First-principles data

| crystal | space group | case | expt. | theory | result |
|---|---|---|---|---|---|
| Al3BN2As2 | Cm | - | - | DFT-PBEsol | bulk elastic modulus 123 GPa |
| wolframite-type MgMoO<sub>4</sub> | - | at 2 GPa | MgMoO4 (C2/m) at ambient pressure: refractive index = 1.83 (powder, at 589 nm, middle principal value, grain immersion in white light) | DFT-PBEsol | lowest zone-center optical phonon frequency (negative if imaginary) 115.2 cm⁻¹; orientationally averaged electronic relative permittivity ε<sub>r</sub>,∞ 4.895; isotropically averaged refractive index n(λ → ∞) 2.212 |
| HfPtPd2 | P4/mmm | - | - | DFT-PBEsol | cell volume per atom 15.6 Å³/atom |
| orthorhombic Al2 As6 Ga3 In1 | Pmm2 | with the lattice vectors of InGa<sub>3</sub>Al<sub>2</sub>P<sub>6</sub> | - | DFT-HSE06 | calculated VBM–CBM gap 1.64 eV |